Compound; Symmetry; Case; Functional; Remark; Energy of formation [eV/atom]; lab value
NiAs-type CrTe; P63/mmc; spins ferromagnetic; LDA; doubtful: it includes the strain energy of another functional's geometry; 0.26; -
EuRh3Ge2; Imma; -; PBE+U; -; -0.71; -
orthorhombic V2Ti3N5; Immm; -; PET-MAD-S 1.6 (machine-learned potential); -; -1.68; -
HfWCN; P3m1; -; PBE; -; -0.60; -
monoclinic Ir2Co2GeSi3; Pm; -; PBE; doubtful: it includes the strain energy of another functional's geometry; -0.50; -
cubic Al3MnNi4; Im-3m; -; PBEsol; doubtful: it includes the strain energy of another functional's geometry; -0.51; -
β-Si3N4; P63/m; started as P63; LDA; -; -1.40; formation enthalpy -828 kJ/mol (powder, 298.15 K, fluorine combustion calorimetry)
rhombohedral Fe2V3NaO8; R3m; -; PBE+U; -; -2.15; -
In3PAsSb; P3m1; -; PBEsol; -; -0.12; -
orthorhombic Ti2SrSnO6; Amm2; -; PBE; -; -2.71; -
monoclinic PbZrSi2Ge4; Pm; -; PBE; -; 0.07; -
TiMoCu6; Pmm2; -; PET-OMAD-S (machine-learned potential); -; 0.09; -
orthorhombic Zn2Ta; Cmmm; -; MACE-MPA-0 (machine-learned potential); -; -0.01; -
AlB3Sb4; C2/m; -; r2SCAN+D3(BJ); -; 0.38; -
monoclinic Ga2Sc8BiYN12; C2/m; -; PET-OMat-S (machine-learned potential); -; -1.28; -
tetragonal Pd5Ti3; P4/mmm; -; r2SCAN+rVV10; doubtful: it includes the strain energy of another functional's geometry; -0.64; -
tetragonal SnGe3; P-4m2; -; PBEsol; -; 0.04; -
tetragonal As2Te; P4/nmm; -; LDA; -; 0.06; -
trigonal Zn2HgCd3Se6; P3m1; -; vdW-DF-cx; doubtful: it includes the strain energy of another functional's geometry; -0.47; -
MgZnO2; Pmc21; -; r2SCAN+rVV10; doubtful: it includes the strain energy of another functional's geometry; -2.33; -
orthorhombic As3N5; Imm2; -; PET-OMat-S (machine-learned potential); -; 0.70; -
orthorhombic MoReO6; Pmm2; -; WC; -; -1.85; -
CuIn2; Fm-3m; -; LAK; -; -0.06; -
trigonal InVCSn; P3m1; -; revPBE; doubtful: it includes the strain energy of another functional's geometry; 0.72; -
rhombohedral Sn2SSe; R-3m; -; LDA; -; -0.54; -
trigonal Zr4S3SeTe4; P3m1; -; PBE; doubtful: it includes the strain energy of another functional's geometry; -1.28; -
monoclinic W2S3Se; P2/m; -; r2SCAN+D3(BJ); -; -0.89; -
orthorhombic Zr2LaKO6; Amm2; -; PBE; -; -3.22; -
rhombohedral Al2Sc2YN5; R3m; -; PET-OMat-S (machine-learned potential); -; -1.51; -
hexagonal Co3Mo3Ge2Si; P-6; -; LAK; doubtful: it includes the strain energy of another functional's geometry; 0.01; -
hexagonal Al2W; P63/mmc; -; PBE; doubtful: it includes the strain energy of another functional's geometry; 0.35; -
beta-Ge3N4; P63/m; -; PBE; -; -0.03; Ge3N4 (phase not stated): formation enthalpy -63 kJ/mol